Computed values

- cubic CeSn3 (#221): MS2 lattice parameter along the a axis 4.705 Å; vs experiment: a = 4.71 Å (L1_2)
- B1 cesium fluoride: DFT (PBE) lattice parameter along the a axis 6.118 Å; vs experiment: a = 6.01 Å (cF8)
- silver: BLYP lattice parameter along the a axis 4.256 Å; vs experiment: a = 4.09 Å (fcc)
- antifluorite magnesium germanide: r2SCAN meta-GGA lattice parameter along the a axis 6.368 Å; vs experiment: a = 6.38 Å (300 K)
- spinel cadmium indate (#227): SCAN lattice parameter along the a axis 9.181 Å; vs experiment: a = 9.165 Å (spinel)
- Mn3Ta2O8 (I41/a): r²SCAN+U lattice parameter along the a axis 11.274 Å, c 9.830 Å; vs experiment: a = 11.213, c = 9.772 Å (100 K, diffraction)
- rock salt barium oxide (#225): HSE06 hybrid DFT lattice parameter along the a axis 5.532 Å; vs experiment: a = 5.539 Å (NaCl type, 298 K)
- hexagonal Lu5Sn3 (#193): PBE+D3 lattice parameter along the a axis 8.675 Å, c 6.277 Å
- pyrite-type ruthenium disulfide: r²SCANh lattice parameter along the a axis 5.616 Å; vs experiment: a = 5.609 Å (pyrite)
- C15 yttrium dialuminide: vdW-DF2 lattice parameter along the a axis 7.939 Å; vs experiment: a = 7.853 Å (C15)
- MnGeP2 (I-42d): PBE0 lattice parameter along the a axis 5.642 Å, c 10.601 Å
- zinc blende boron antimonide: LAK lattice parameter along the a axis 5.326 Å
- rock salt scandium nitride (#225): HSE06 hybrid DFT lattice parameter along the a axis 4.489 Å; vs experiment: a = 4.502 Å (rocksalt)
- rhombohedral potassium iodate: revPBE+D3 lattice parameter along the a axis 6.265 Å, c 8.001 Å
- orthorhombic lithium gallate (#33): MS2 lattice parameter along the a axis 5.394 Å, lattice constant b 6.348 Å, c 5.010 Å; vs experiment: a = 5.406, b = 6.38, c = 5.013 Å (beta, orthorhombic, Pna2_1 setting, X-ray powder diffraction, on the paper's own axes)
- A15 Nb3Ge (Pm-3n): rVV10 lattice parameter along the a axis 5.199 Å; vs experiment: a = 5.142 Å (A15, unirradiated, as-deposited, partially disordered)